r2SCAN run on Ca₃NBi [P6₃/mmc] finished: ΔH_f = -1.2 eV atom⁻¹
MACE-MPA-0 (machine-learned potential) run on Bi₃Zn₂Ba₄P [Cm] finished: ΔH_f = -0.8 eV atom⁻¹
MACE-MPA-0 (machine-learned potential) run on W2Co [I4/mcm] finished: cell volume per atom = 14 Å³ per atom
MACE-MPA-0 (machine-learned potential) run on B₇N₅P₂ [I4̄m2] (remark: doubtful: it relaxed to a cell whose proportions differ from the given one's by over 8%) finished: shear modulus (VRH average) = 172.7 GPa, modulus of elasticity (Hill average) = 432.9 GPa, elastic constant C11 = 513.6 GPa, elastic constant C12 = 130.3 GPa, elastic constant C13 = 215.1 GPa, elastic constant C33 = 487.5 GPa
HSE06 run on InBiSe4 [P2/c] finished: minimum optical phonon frequency ω_min at the Γ point (imaginary modes negative) = -29.22 cm⁻¹
PBEsol run on MgCdIn4O8 [F-43m] (remark: without LO-TO splitting) finished: highest phonon wavenumber at q = 0 (without LO–TO splitting) = 606 cm⁻¹
LDA run on SnGaNaO₄ [I4̄] finished: directional harmonic mean hole mass ⟨1/m_h*⟩⁻¹ = 1.037 m_0
r2SCAN+D3(BJ)+SOC run on AgCNS [Pnnm], ε_biax = -1.5% in the (001) plane finished: cell volume per atom = 19 Å³ per atom; vs measured: unstrained AgCNS (Pnnm): volume = 20.16 Å³/atom (diffraction)
BEEF-vdW run on Nb₃TaSe₂ [P4mm] finished: cell volume per atom = 20 Å³ per atom
LDA run on chalcopyrite GaCuS₂ [I4̄2d], ε_biax = +1.5% in the (001) plane (remark: without LO-TO splitting) finished: highest phonon wavenumber at q = 0 (without LO–TO splitting) = 361 cm⁻¹; vs measured: unstrained GaCuS2 (chalcopyrite, I-42d): highest zone-centre phonon = 372 cm⁻¹ (Raman spectroscopy)
MACE-MPA-0 (machine-learned potential) run on ZrRuFeSn [F-43m] finished: bulk elastic modulus = 179 GPa
PET-MAD-S 1.6+D3(BJ) (machine-learned potential) run on K₄FrBr₅ [Immm], +3.6% [010] uniaxial strain finished: strain energy = 4.926 meV/atom, uniaxial tensile stress (negative in compression) = 1.032 GPa